| Formula | Space group | Case | Functional | Result | measured |
|---|---|---|---|---|---|
| VCrO₃F₂ | Cmcm, No. 63 | - | PBE+U | lattice constant a 3.113 Å; lattice constant b 11.93 Å; lattice constant c 11.11 Å | - |
| Cr3Si | Pm-3n | - | DFT-PBEsol | lattice constant a 4.472 Å; density 6.837 g/cm³; mean distance to the nearest neighbour 2.302 Å | a = 4.555 Å (A15), density 6.4 g/cm³ (cubic, 298 K) |
| TaLi₅O₅ | C2/m, No. 12 | +1.6% axial strain in the [100] direction | DFT-PBE | lattice constant a 9.977 Å; lattice constant b 4.009 Å; lattice constant c 5.850 Å; density 4.438 g/cm³; mean distance to the nearest neighbour 1.980 Å; shortest distance from Ta to its first shell of neighbours 1.997 Å | - |
| ordered Zr₀.₇₅Hf₀.₂₅O₂ | R-3m, No. 166 | at p = 10 GPa | DFT-PBEsol | lattice constant a 3.532 Å; lattice constant c 34.61 Å; density 7.728 g/cm³; mean distance to the nearest neighbour 2.157 Å; shortest distance from Zr to its first shell of neighbours 2.165 Å; longest distance from Zr to its first shell of neighbours 2.173 Å | - |
| ordered In₀.₅Ga₀.₅Se₀.₅Te₀.₅ | P3m1, No. 156 | - | PBE+D3(BJ) | lattice constant a 4.058 Å; lattice constant c 33.20 Å; density 5.487 g/cm³; mean distance to the nearest neighbour 2.645 Å | - |
| SnSiGeO6 | P1 | +1.6% biaxial strain in the (010) plane | DFT-PBEsol | lattice constant a 4.972 Å; lattice constant b 5.139 Å; lattice constant c 5.864 Å; density 3.978 g/cm³; mean distance to the nearest neighbour 1.708 Å; shortest distance from Sn to its first shell of neighbours 1.944 Å | - |
| V₃In₃N₈ | P-6, No. 174 | under biaxial strain of -1.6% in the (0001) plane | DFT-PBE | lattice constant a 8.525 Å; lattice constant c 3.321 Å; density 4.840 g/cm³; mean distance to the nearest neighbour 1.853 Å; shortest distance from V to its first shell of neighbours 1.727 Å; longest distance from V to its first shell of neighbours 1.872 Å | - |
| Ti₁₁MgSi₈ | P4/m, No. 83 | under biaxial strain of -0.8% in the (001) plane | DFT-PBE | lattice constant a 6.655 Å; lattice constant c 6.918 Å; density 4.203 g/cm³; mean distance to the nearest neighbour 2.499 Å; shortest distance from Si to its first shell of neighbours 2.359 Å; longest distance from Si to its first shell of neighbours 2.689 Å | - |
| HfZrO4 | Pc | +0.8% biaxial strain in the (001) plane | DFT-r2SCAN | lattice constant a 5.109 Å; lattice constant b 5.084 Å; lattice constant c 5.226 Å; density 8.167 g/cm³; mean distance to the nearest neighbour 2.069 Å; shortest distance from Zr to its first shell of neighbours 2.044 Å | - |
| ilmenite NaSbO₃ | R-3, No. 148 | - | DFT-PBE | lattice constant a 5.385 Å; lattice constant c 16.26 Å; density 4.703 g/cm³; mean distance to the nearest neighbour 2.081 Å; shortest distance from Sb to its first shell of neighbours 2.015 Å; longest distance from Sb to its first shell of neighbours 2.044 Å | a = 5.301, c = 15.932 Å (X-ray diffraction), density 4.8 g/cm³ (powder, commercial grade, about 95% pure) |
| ordered Bi₂S₁.₅Te₁.₅ | R3m, No. 160 | - | PBE+D3(BJ) | lattice constant a 4.188 Å; lattice constant c 57.64 Å; density 7.481 g/cm³; mean distance to the nearest neighbour 2.953 Å | - |
| HfSrO₃ | Imma, No. 74 | under biaxial strain of +3% in the (001) plane | DFT-PBE | lattice constant a 6.021 Å; lattice constant b 8.455 Å; lattice constant c 5.740 Å; density 7.140 g/cm³; mean distance to the nearest neighbour 2.204 Å; shortest distance from O to its first shell of neighbours 2.107 Å | unstrained HfSrO3 (orthorhombic perovskite, Pnma): density 7.6 g/cm³ |
| TiTa6 | R-3 | - | DFT-PBEsol | lattice constant a 12.26 Å; lattice constant c 2.820 Å; density 15.38 g/cm³; mean distance to the nearest neighbour 2.820 Å; shortest distance from Ta to its first shell of neighbours 2.820 Å; longest distance from Ta to its first shell of neighbours 2.852 Å | - |
| TaTiSiGe | Pmmn, No. 59 | - | DFT-r2SCAN | lattice constant a 3.601 Å; lattice constant b 4.632 Å; lattice constant c 7.526 Å; density 8.719 g/cm³; mean distance to the nearest neighbour 2.568 Å; shortest distance from Si to its first shell of neighbours 2.533 Å | - |
| V₃La₂Na₂O₁₀ | I4/mmm, No. 139 | - | PBE+U | lattice constant a 3.921 Å; lattice constant c 27.56 Å | - |
| ordered Si₀.₅Ge₀.₂₅Sn₀.₂₅ | P3m1, No. 156 | under biaxial strain of +1% in the (0001) plane | DFT-PBE | lattice constant a 4.156 Å; lattice constant c 6.783 Å; density 4.051 g/cm³; mean distance to the nearest neighbour 2.498 Å; shortest distance from Ge to its first shell of neighbours 2.449 Å; longest distance from Ge to its first shell of neighbours 2.516 Å | - |
| ordered Ge₀.₈₇₅Si₀.₁₂₅ | P3m1, No. 156 | under biaxial strain of -0.5% in the (0001) plane | DFT-PBE | lattice constant a 4.023 Å; lattice constant c 13.28 Å; density 4.787 g/cm³; mean distance to the nearest neighbour 2.459 Å; shortest distance from Ge to its first shell of neighbours 2.425 Å; longest distance from Ge to its first shell of neighbours 2.513 Å | - |
| ordered WSe₁.₂₅S₀.₇₅ | Cm, No. 8 | under biaxial strain of -2.4% in the (100) plane | PBE+D3(BJ) | lattice constant a 25.96 Å; lattice constant b 3.154 Å; lattice constant c 5.453 Å; density 9.309 g/cm³; mean distance to the nearest neighbour 2.445 Å; shortest distance from W to its first shell of neighbours 2.387 Å | - |
| Ni₆CoMn | Pmm2, No. 25 | - | DFT-PBE | lattice constant a 4.076 Å; lattice constant b 5.016 Å; lattice constant c 4.363 Å; density 8.675 g/cm³; mean distance to the nearest neighbour 2.474 Å; shortest distance from Ni to its first shell of neighbours 2.445 Å | - |
| pilsenite (Bi4Te3) | R-3m | - | DFT-PBEsol | lattice constant a 4.440 Å; lattice constant c 41.48 Å; density 8.572 g/cm³; mean distance to the nearest neighbour 3.095 Å | a = 4.451, c = 41.888 Å (pilsenite), density 8.45 g/cm³ (pilsenite) |
| YGe₂InTe₅ | P3m1, No. 156 | under biaxial strain of -1% in the (0001) plane | rev-vdW-DF2 | lattice constant a 4.232 Å; lattice constant c 17.26 Å; density 6.122 g/cm³; mean distance to the nearest neighbour 2.945 Å; shortest distance from Te to its first shell of neighbours 2.865 Å; longest distance from Te to its first shell of neighbours 3.221 Å | - |
| WMo | Cmmm | -1% biaxial strain in the (001) plane | DFT-PBE | lattice constant a 3.141 Å; lattice constant b 4.447 Å; lattice constant c 13.58 Å; density 14.70 g/cm³; mean distance to the nearest neighbour 2.722 Å; shortest distance from Mo to its first shell of neighbours 2.722 Å | - |
| AlV | P-6m2, No. 187 | under biaxial strain of +3% in the (0001) plane | DFT-PBEsol | lattice constant a 2.814 Å; lattice constant c 4.319 Å; density 4.370 g/cm³; mean distance to the nearest neighbour 2.702 Å; shortest distance from Al to its first shell of neighbours 2.702 Å; longest distance from Al to its first shell of neighbours 2.814 Å | - |
| ordered GeZr₀.₅Ti₀.₅O₃ | I4mm, No. 107 | at p = 10 GPa | DFT-PBEsol | lattice constant a 5.363 Å; lattice constant c 8.297 Å; density 5.293 g/cm³; mean distance to the nearest neighbour 1.933 Å; shortest distance from Ti to its first shell of neighbours 1.746 Å; longest distance from Ti to its first shell of neighbours 1.746 Å | - |